When the (101) surface of MgPd5Ag4 [P4/mmm] (9.3 Å film) is calculated with r2SCAN, the density of states within about 0.2 eV of the Fermi energy is 0.315 states/eV per atom.
We ran PBEsol on a (010)-oriented surface of orthorhombic RuCo2Ni2Al5 [#38] (6.0-Å-thick slab) and found that its mean NN distance is 2.445 Å, its slab thickness d between the centres of the outermost atoms is 4.247 Å and its shortest interatomic distance is 2.382 Å.
When the neutral zirconium vacancy (site 5 of 5) in tetragonal HfZr12Al3 [#123] (32-atom supercell) is calculated with rMS-RPBEl, the density of states within about 0.4 eV of the Fermi energy is 1.077 states/eV per atom.
We ran MS-PBEl on rhombohedral Ta2WB6 [#166] and found that its volume is 9 A^3/atom.
When a (10-10)-oriented surface of hexagonal V2Fe3Si [#194] (12.0-Å-thick slab) is calculated with r2SCAN (remark: doubtful), the net magnetization is 0.9 μB/atom.
We ran r2SCAN on substitutional beryllium (6-fold site) in alpha-rhombohedral boron (2.08% Be-doped) and found that its total spin magnetic moment of the cell is 1 μ_B and its largest local spin magnetic moment μ_spin is 0.252 μ_B.
We ran PBEsol on Hf substituting for Ta in TiTaCo2Al4 [P4mm] (1 in 4) and found that its density of states within about 0.4 eV of the Fermi energy is 0.715 states/eV per atom.
We ran PBEsol on neutral antisite gallium on the lanthanum sublattice in tetragonal LaSc2Ga2 [#139] (25-atom supercell) and found that its density of states within about 0.4 eV of the Fermi energy is 1.094 states/eV per atom.
When a cobalt-on-aluminum substitution in hexagonal aluminum diboride [#191] (1 out of 18) is calculated with HSE06 (remark: doubtful), the density of states within about 0.4 eV of the Fermi energy is 0.085 states/eV per atom and the total spin magnetic moment of the cell is 2.283 μ_B.
We ran HSE06 on tetragonal AgHg2TlS4 [#121] and found that its computed max. energy gap near E_F is 0.440 eV and its computed energy of the lowest unoccupied state relative to the highest occupied state is 0.440 eV.
We ran r²SCAN+D3(BJ) on the neutral silicon vacancy (9-fold site) in hexagonal MgRh6Si4 [#187] (33-atom supercell, elemental reference states) and found that its formation energy is 5.1 eV.
We ran HSE06 on a cadmium-on-silver substitution in orthorhombic Fe2AgS3 [#64] (1 out of 4) and found that its energy of substitution is -0.6 eV.
We ran HSE06 on Mo substituting for Ga in delafossite CuGaO2 [R-3m] (14.3% Mo) and found that its computed max. energy gap near E_F is 1.894 eV, its computed energy of the lowest unoccupied state relative to the highest occupied state is 1.894 eV and its total spin magnetic moment of the cell is 3 μ_B. Measurements on undoped CuGaO2 (R-3m) find a band gap of 2.55 eV (powder, optical absorption).
We ran PET-OMat-S (machine-learned potential) on cubic ScTaRuFe [#216] and found that its shear modulus (VRH average) is 91.15 GPa, its Young's modulus E in the Hill approximation is 234.3 GPa, its second-order elastic constant C11 is 342.2 GPa, its second-order elastic constant C12 is 102.0 GPa, its second-order elastic constant C44 is 75.70 GPa and its polycrystalline Poisson's ratio ν (Hill average) is 0.285.
When the (10-10) surface of Cs2BiF6 [P-3m1] (5.6 Å film) is calculated with r²SCAN+SOC (remark: doubtful: it includes the strain energy of another functional's geometry), the surface energy γ is 0.2 J/m^2.
When tetragonal Cd4FeOTe4 [#82] is calculated with r2SCAN, the volume is 29 A^3/atom.
When Ca substituting for Sc in Sc2CrSbO8 [Cmmm] (1 in 8) is calculated with DD-RSH-CAM (remark: doubtful), the computed max. energy gap near E_F is 0.483 eV and the total spin magnetic moment of the cell is 3 μ_B.
We ran r2SCAN on a germanium-on-arsenic substitution (next to 4 Al) in orthorhombic ordered Ga0.25Al0.75P0.25As0.75 [#38] (1 out of 18) and found that its energy of substitution is 2.3 eV.
We ran r²SCAN+SOC on the neutral ruthenium vacancy in tetragonal SrLaRu2Ge2 [#99] (24-atom supercell) and found that its density of states within about 0.4 eV of the Fermi energy is 0.642 states/eV per atom.
We ran LDA on a (100)-oriented surface of tetragonal ordered Hg0.4Zn0.6Te [#119] (4.4-Å-thick slab) and found that its electron affinity is 3.3 eV.
When a neutral Si-on-Ge antisite (site 1 of 8) in Sn7SiGe8 [P1] (32-atom cell, from the pure elements) is calculated with r2SCAN, the formation energy is 0.2 eV.
When a (311)-oriented surface of cubic radium fluoride [#225] (9.5-Å-thick slab) is calculated with mBEEF, the electron affinity is 1.3 eV.
We ran MACE-MPA-0 (machine-learned potential) on a tellurium-on-magnesium substitution (4-fold site) in orthorhombic magnesium orthosilicate [#36] (1 out of 20) and found that its energy of substitution is 8.2 eV.
When monoclinic CuAg2InP2O8 [#12] is calculated with PBEsol, the volume is 12 A^3/atom.